Computed values

PBEsol predicts that delta-TaN [Fm-3m] (remark: without LO-TO splitting) has a top zone-centre optical mode of 410 cm-1.
PBE gives SnZrO$_3$ [R3m, No. 160] a calculated minimum direct energy gap of 2.769 eV.
PBE predicts that L12 Pt$_3$Ga (uniaxial [001] strain of +3%) has a mean density of states in a window of roughly ±0.2 eV centred on E$_F$ of 0.705 states/eV per atom, a mean carrier speed at the Fermi energy of 3.358 10⁵ m/s and a uniaxial normal stress (compression negative) of 5.558 GPa.
PBE gives an ultrathin sheet of ordered GeTe$_{0.5}$Se$_{0.5}$ (+2% uniaxial strain along the shortest lattice vector, other dimensions fixed) an avg. NN distance r$_{NN}$ of 2.625 Å, a thickness between the outermost atoms of 2.803 Å, a smallest first-neighbour distance of selenium of 2.524 Å and a longest Se bond length in the first coordination shell of 2.705 Å.
PBEsol predicts that SrBaRu2O6 [Fm-3m] (remark: doubtful) has a maximum atom-resolved spin moment of 1.121 μB.
PBEsol predicts that AlB2-type WB$_2$ has an incompressibility of 341 GPa. Experiment gives WB2 (P63/mmc) a bulk modulus of 349 GPa (powder, ultrasonic).
PBE gives Ti$_4$Mo$_4$C$_5$ [Cm, No. 8] (+1% equibiaxial strain in (010)) a longest C bond length in the first coordination shell of 2.183 Å and a relative change in the (010) interplanar spacing of -0.632 %.
PBEsol predicts that HfZr$_6$RuN$_8$ [P2/m, No. 10] has an average of the 6 shortest interatomic distances from the Ru site of 2.211 Å.
r2SCAN predicts that PtGeSb2TeSe4 [Cm] has a formation enthalpy of -0.13 eV/atom.
rev-vdW-DF2 gives VGe$_2$Sb [P3m1, No. 156] (at a pressure of 6 GPa) a V/N of 20.6 Å³/atom.
PET-OMat-S (machine-learned potential) predicts that hexagonal close-packed Zn has a wavenumber of the lowest-lying optical phonon at the Brillouin zone centre (negative if imaginary) of 65.22 cm-1.
PET-OMat-S (machine-learned potential) predicts that As$_2$Sb$_2$S$_3$Te$_3$ [Cm, No. 8] (remark: doubtful: it relaxed to a cell whose proportions differ from the given one's by over 8%) has a formation enthalpy of -0.07 eV/atom.
PBE gives cubic SrVO3 [Pm-3m] (spins alternating (110) planes) a V/N of 11.5 Å³/atom. In experiments on SrVO3 (Pm-3m), the volume is 11.35 Å³/atom (diffraction).
HSE06@PBE gives an ultrathin sheet of MoSe$_2$ a calculated minimum direct energy gap of 2.143 eV.
SevenNet-l3i5 (machine-learned potential) predicts that ordered Hf$_{0.5}$Zr$_{0.5}$O$_2$ [P2$_1$/c, No. 14] has a V/N of 13.0 Å³/atom.
MACE-MPA-0 (machine-learned potential) predicts that Ga$_2$NP [R3m, No. 160] (uniaxial [0001] strain of -1.6%) has an E(ε) − E(0) of 1.524 meV atom⁻¹ and a uniaxial normal stress (compression negative) of -1.914 GPa.
PBEsol gives CsMgF$_3$ [Pm$\bar{3}$m, No. 221] (under biaxial strain of +2.4% in the (001) plane, other dimensions fixed) an avg. NN distance r$_{NN}$ of 2.287 Å, a smallest first-neighbour distance of cesium of 2.987 Å and a longest Cs bond length in the first coordination shell of 3.022 Å.
PW91 gives YScAlN$_3$ [P3m1, No. 156] an electron effective mass of 0.29 mₑ.
vdW-DF2 predicts that YScInN3 [P3m1] has a wavenumber of the lowest-lying optical phonon at the Brillouin zone centre (negative if imaginary) of 85.51 cm-1.
PBEsol gives AgGaHf$_2$O$_6$ [P4/mmm, No. 123] (cell parameters taken from AgGaTi$_2$O$_6$) a mean density of states in a window of roughly ±0.2 eV centred on E$_F$ of 0.330 states/eV per atom.
PBE+D3(BJ) predicts that VW$_3$Se$_6$Te$_2$ [Pm, No. 6] (remark: doubtful) has a mean density of states in a window of roughly ±0.4 eV centred on E$_F$ of 0.289 states/eV per atom.
WC predicts that ScNiBi [F$\bar{4}$3m, No. 216] (cell parameters taken from ScNiSb) has a G$_{VRH}$ of 71.22 GPa, an E$_{Hill}$ of 181.9 GPa, a second-order elastic constant C$_{11}$ of 242.8 GPa, a second-order elastic constant C$_{12}$ of 82.55 GPa and a second-order elastic constant C$_{44}$ of 65.85 GPa.
PBEsol predicts that Ti$_2$ReMoS$_8$ [P3m1, No. 156] has a calculated band-gap energy of 0.00 eV.
r2SCAN predicts that Y4AgHg2Cd [R-3m] (on the lattice of Y4AgHg2In) has a calculated band-gap energy of 0.00 eV.